{"formula": "ZnO2", "sg": "Pa-3", "lab value": "ZnO2 (Pa-3): band gap = 4.6 eV (nanostructure, optical absorption)", "xc": "HSE06 hybrid DFT", "calculated energy gap [eV]": 4.4}
{"formula": "WSnS2Se2", "sg": "P-3m1, No. 164", "case": "cell parameters taken from VSnS2Se2", "xc": "HSE06 hybrid DFT", "calculated energy gap [eV]": 0.0}
{"formula": "ScBrI2", "sg": "C2/m, No. 12", "xc": "DSH", "calculated direct gap Eg,dir [eV]": 3.276}
{"formula": "Zr2CoRh", "sg": "P4/mmm, No. 123", "xc": "r2SCAN meta-GGA", "remark": "without LO-TO splitting", "highest Γ-point phonon frequency [cm^-1]": 240}
{"formula": "Mg2YRu2", "sg": "I4/mmm, No. 139", "xc": "SevenNet-0 (machine-learned potential)", "ΔEf [eV per atom]": -0.1}
{"formula": "Ca2Mg2AsTe2Cl", "sg": "Imm2, No. 44", "xc": "r2SCAN meta-GGA", "average volume per atom [Å³ per atom]": 27}
{"formula": "Si2CN4", "sg": "Aea2, No. 41", "xc": "DFT (PBEsol)", "min. optical phonon freq. at Γ (imag. as negative) [cm^-1]": 94.54, "mean high-frequency relative permittivity": 3.567, "directionally averaged long-wavelength refractive index": 1.889}
{"formula": "CdBi3N", "sg": "Pm-3m, No. 221", "xc": "MACE-MPA-0 (machine-learned potential)", "average volume per atom [Å³ per atom]": 25}